HSE run on tetragonal RhV8 (space group No. 139), +2.4% [001] uniaxial strain, lateral dimensions fixed finished: calculated energy band gap = 0.00 eV
vdW-DF-cx run on B2 BaTe, -0.5% isotropic strain within the (001) plane finished: E_strain = 0.553 meV per atom, mean in-plane stress σ_∥ (positive = tensile) = -0.483 GPa
DFT-LDA run on cubic InZnY2 (space group No. 225), +0.5% isotropic strain within the (110) plane finished: density of states within about 0.2 eV of the Fermi energy = 0.769 states/eV per atom, mean carrier speed at the Fermi energy = 3.088 10⁵ m/s
r²SCAN+SOC run on YZn2Si (space group Amm2) finished: density of states within about 0.2 eV of the Fermi energy = 0.291 states/eV per atom
r²SCAN+D3(BJ) run on tetragonal BiTl4Sb3 (space group No. 139) (remark: doubtful: it relaxed to a cell whose proportions differ from the given one's by over 8%) finished: density of states within about 0.2 eV of the Fermi energy = 0.381 states/eV per atom
HSE run on tetragonal Mg2SrH6 (space group No. 123) finished: wavenumber of the lowest-lying optical phonon at the Brillouin zone centre (negative if imaginary) = 163.6 cm^-1
HSEsol run on trigonal Ti5HfC3 (space group No. 157) finished: density of states within about 0.2 eV of the Fermi energy = 0.389 states/eV per atom
PET-OMAD-S+D3(BJ) (machine-learned potential) run on tetragonal CuBa4LiC2O10 (space group No. 121) finished: atomic volume = 13.4 Å^3/atom
PBE0 run on double perovskite La2MgGeO6, 5 GPa finished: atomic volume = 11.3 Å^3/atom
mBEEF run on monoclinic RhFe5 (space group No. 12) finished: magnetic moment per atom = 2.46 μB per atom
HSE run on hexagonal TiNb4CN4 (space group No. 187) finished: wavenumber of the lowest-lying optical phonon at the Brillouin zone centre (negative if imaginary) = 94.30 cm^-1
HSE run on hexagonal NbKTe2 (space group No. 187) finished: calculated energy band gap = 0.92 eV
PET-OMat-S (machine-learned potential) run on trigonal HgMn5S2Te4 (space group No. 156) (remark: not the ground state) finished: bulk modulus B_0 = 34 GPa
r²SCAN run on AlPS4 (space group I-4) (remark: without LO-TO splitting) finished: maximum zone-center phonon frequency (no LO-TO splitting) = 546 cm^-1
GW (G0W0 from HSE06) run on trigonal TiSi2C3 (space group No. 156) finished: calculated energy band gap = 2.09 eV
r²SCAN run on tetragonal SiSe2 (space group No. 122), +1.2% isotropic strain within the (001) plane finished: atomic volume = 26.7 Å^3/atom [expt.: unstrained SiSe2 (Ibam): volume = 28.28 Å³/atom (diffraction)]